## 21R-SiC [R3m, no. 160]
RPBE results
remark: doubtful: it includes the strain energy of another functional's geometry
E_form: -0.23 eV per atom
expt.: SiC (phase not stated): formation enthalpy = -15 kcal/mol (298 K)

## YGaN2 [R3m, no. 160]
PET-OMat-S (machine-learned potential) results
E_form: -0.83 eV per atom

## HgLi3B4C4 [P2/m, no. 10]
PBE+D3(BJ) results
remark: doubtful: it includes the strain energy of another functional's geometry
E_form: -0.14 eV per atom

## Na2PdI6 [I4/mmm]
PBE results
E_form: -0.66 eV per atom

## FePt [Pm-3m, no. 221]
PW91 results
remark: not the ground state; doubtful: it includes the strain energy of another functional's geometry
E_form: 0.01 eV per atom
expt.: FePt (P4/mmm): formation enthalpy = -46 kJ/mol, or -0.2384 eV/atom (high-temperature direct synthesis calorimetry)

## LiTa2O5 [Cmcm]
RPBE results
remark: doubtful: it includes the strain energy of another functional's geometry
E_form: -2.28 eV per atom

## GaInBAs3 [P3m1, no. 156]
PET-OMAD-S (machine-learned potential) results
E_form: 0.08 eV per atom

## ZnMg5Se6 [C2/m, no. 12]
MACE-MPA-0 (machine-learned potential) results
E_form: -1.10 eV per atom

## Al2CuRu [P4/mmm, no. 123]
TPSS results
remark: doubtful: it includes the strain energy of another functional's geometry
E_form: -0.51 eV per atom

## ordered TiCl1.5I1.5 [Pm, no. 6]
vdW-DF-cx results
E_form: -1.62 eV per atom

## Pb3Sn9O16 [C222, no. 21]
SCAN results
remark: doubtful: it includes the strain energy of another functional's geometry
E_form: -1.32 eV per atom

## SbGa2AlN4 [P-42m, no. 111]
LDA results
remark: doubtful: it includes the strain energy of another functional's geometry
E_form: -0.39 eV per atom